{"formula": "MoO3·H2O", "sg": "Cc", "xc": "r²SCAN+D4", "average volume per atom [Å³/atom]": 10.3}
{"formula": "Li2B2S5", "sg": "Cmcm", "experiment": "volume = 19.45 Å³/atom (diffraction)", "xc": "r²SCAN+rVV10", "average volume per atom [Å³/atom]": 19.2}
{"formula": "Ge7Sb2Se10", "sg": "Cm", "xc": "rev-vdW-DF2", "average volume per atom [Å³/atom]": 24.0}
{"formula": "MAX-phase Zr2InN", "xc": "r²SCAN", "average volume per atom [Å³/atom]": 17.5}
{"formula": "PbTa2V2O11", "sg": "R-3m", "xc": "r²SCAN", "average volume per atom [Å³/atom]": 15.1}
{"formula": "LuTaCN", "sg": "P4/nmm", "xc": "r²SCAN+rVV10", "average volume per atom [Å³/atom]": 12.0}
{"formula": "K2MgTiO4", "sg": "P2/m", "xc": "HSE", "average volume per atom [Å³/atom]": 12.4}
{"formula": "K2LiCaAg", "sg": "P4/nmm", "xc": "r²SCAN", "average volume per atom [Å³/atom]": 42.4}
{"formula": "Ba3GeTe", "sg": "Pnma", "xc": "r²SCAN", "average volume per atom [Å³/atom]": 42.5}
{"formula": "Bi2InAlSe6", "sg": "Cm", "xc": "optB86b-vdW", "average volume per atom [Å³/atom]": 28.6}
{"formula": "Li2ThF6", "sg": "Fm-3m", "xc": "r²SCAN", "average volume per atom [Å³/atom]": 10.6}
{"formula": "Tl2Ga2Te3", "sg": "R-3m", "xc": "GGA-PBEsol", "average volume per atom [Å³/atom]": 31.9}
{"formula": "magnesium thiocyanate", "sg": "Pnnm", "xc": "r²SCAN", "average volume per atom [Å³/atom]": 17.4}
{"formula": "NaAcO", "sg": "P4/nmm", "xc": "r²SCAN", "average volume per atom [Å³/atom]": 31.4}
{"formula": "RbTaMoO6", "sg": "C2", "xc": "r²SCAN", "average volume per atom [Å³/atom]": 15.6}
{"formula": "Rb2SnBr4", "sg": "Cmce", "xc": "r²SCAN+rVV10", "average volume per atom [Å³/atom]": 39.2}
{"formula": "Mg2PtAl", "sg": "F-43m", "xc": "GGA-PBEsol", "average volume per atom [Å³/atom]": 16.0}
{"formula": "Ba2OBr2", "sg": "P-3m1", "xc": "optB86b-vdW", "average volume per atom [Å³/atom]": 31.2}
{"formula": "Si2OI2", "sg": "C2/m", "xc": "r²SCAN+D4", "average volume per atom [Å³/atom]": 29.9}
{"formula": "MgZr2Tl", "sg": "P4/mmm", "xc": "r²SCAN", "average volume per atom [Å³/atom]": 22.6}
{"formula": "MgInBr3", "sg": "R3m", "experiment": "MgInBr3 (Pnma): volume = 28.69 Å³/atom (diffraction)", "xc": "r²SCAN+rVV10", "average volume per atom [Å³/atom]": 29.2}
{"formula": "MgAu2SnSe4", "sg": "I-4", "xc": "r²SCAN+rVV10", "average volume per atom [Å³/atom]": 26.6}
{"formula": "Ca4NiCd", "sg": "F-43m", "xc": "r²SCAN", "average volume per atom [Å³/atom]": 29.4}
{"formula": "CaPtN", "sg": "P42/mmc", "xc": "r²SCAN+rVV10", "average volume per atom [Å³/atom]": 16.6}
{"formula": "ScZrAl", "sg": "P63/mmc", "xc": "r²SCAN", "average volume per atom [Å³/atom]": 21.0}
{"formula": "Bi2HgTe4", "sg": "R-3m", "xc": "vdW-DF-cx", "average volume per atom [Å³/atom]": 31.9}
{"formula": "CsNbMoO6", "sg": "Ima2", "xc": "r²SCAN", "average volume per atom [Å³/atom]": 15.8}
{"formula": "Zr3NbFe8", "sg": "R3m", "xc": "r²SCAN", "average volume per atom [Å³/atom]": 14.6}
{"formula": "PbMgO(TeO3)", "sg": "Pnma", "xc": "r²SCAN+rVV10", "average volume per atom [Å³/atom]": 15.6}
{"formula": "NbTc", "sg": "P4/nmm", "xc": "r²SCAN", "average volume per atom [Å³/atom]": 16.1}
{"formula": "PaHO", "sg": "F-43m", "xc": "r²SCAN", "average volume per atom [Å³/atom]": 12.9}
{"formula": "Hf6OsAl2", "sg": "P-62m", "xc": "r²SCAN", "average volume per atom [Å³/atom]": 20.0}